crystal	space group	lab value	theory	result
orthorhombic Sc₂ZrAl₃	Imma	-	r2SCAN meta-GGA	ΔEf -0.47 eV/atom
hexagonal Sr₂LaCu₆	P6/mmm	-	r2SCAN meta-GGA	magnitude of e²qQ/h at the La site 41.0 MHz; highest-frequency La NQR line 8.78 MHz; Cu-site Vzz 4.70 ×10²¹ V/m²; EFG asymmetry parameter η at the Cu site 0.02; magnitude of e²qQ/h at the Cu site 25.0 MHz; highest-frequency Cu NQR line 12.5 MHz
orthorhombic Fe₂(TeO₃)₃	Pnma	-	r²SCAN+U shifted to the HSE06 gap	direct absorption edge (α = 1 μm⁻¹) 3.38 eV; computed absorption onset energy minus bandgap 0.23 eV; direct absorption edge (α = 10 μm⁻¹) 3.81 eV; direct-transition absorption coefficient α(589 nm) 0.00 per μm; photovoltaic efficiency limit of a 0.5 μm film from direct optical transitions 1.7 %
trigonal BaSrPd	P3m1	-	r²SCAN+rVV10	density of electronic states at εF 0.39 per eV per atom
monoclinic FeCrO₄F	C2/c	-	r²SCAN+U	stiffness matrix element C46 1.2 GPa
orthorhombic Ag₄BrCl₂F	Pmn2₁	-	HSE06 hybrid DFT	computed direct band gap 2.85 eV; computed band gap including spin-orbit coupling 2.05 eV
La2Os2Ge2C	C2/m	-	r2SCAN meta-GGA	N(EF) including spin-orbit coupling 0.46 per eV per atom
CrVO4-type AlPO₄	-	AlPO4 (P3121): volume 12.89 Å³/atom (diffraction)	r2SCAN meta-GGA	atomic volume 9.7 A^3/atom
tetragonal Ca₂Co₄Ge₃P	P4mm	-	r2SCAN meta-GGA	N_3d(EF) of Ca in states/(eV·Ca atom) 0.21; N_3d(EF) of Co in states/(eV·Co atom) 0.58; N_4s(EF) of Ge in states/(eV·Ge atom) 0.030; N_4p(EF) of Ge in states/(eV·Ge atom) 0.20; N_3p(EF) of P in states/(eV·P atom) 0.23
hexagonal Zr₄AuC₂P	P6̄m2	-	r2SCAN meta-GGA	average Bader volume per Zr atom 13.0 Å³; average Bader volume per Au atom 27.0 Å³; average Bader volume per C atom 15.3 Å³; average Bader volume per P atom 21.8 Å³
KAc2Cl7	R-3m	-	r²SCAN+rVV10	energy above the hull (EAH) 93 meV per atom; cohesion energy 4.53 eV/atom; D_calc 3.91 g/cm3; E_form (SOC) -2.751 eV/atom
hexagonal Sr₂Ca₃Si₇	P6̄2m	-	r2SCAN meta-GGA	density of electronic states at εF 0.24 per eV per atom
monoclinic AgCuInF₆	C2/c	-	r2SCAN meta-GGA	splitting between the top valence band and the next same-spin band 0.07 eV
monoclinic Ca₁₃In₁₄	C2/m	-	r2SCAN meta-GGA	ρλ product along the least favorable axis 80.8 ×10⁻¹⁶ Ω m²
rhombohedral YScSeS	R3m	-	r2SCAN meta-GGA	interband contribution to ε2 at 0.5 eV 52; interband contribution to ε2 at 0.75 eV 58; interband contribution to ε2 at 1 eV 31; interband contribution to ε2 at 1.25 eV 21; interband contribution to ε2 at 1.5 eV 18; interband contribution to ε2 at 2 eV 11
orthorhombic Hf₄O	Cmce	-	r2SCAN meta-GGA	mean Bader charge on hafnium atoms 0.38 e; mean Bader charge on oxygen atoms -1.51 e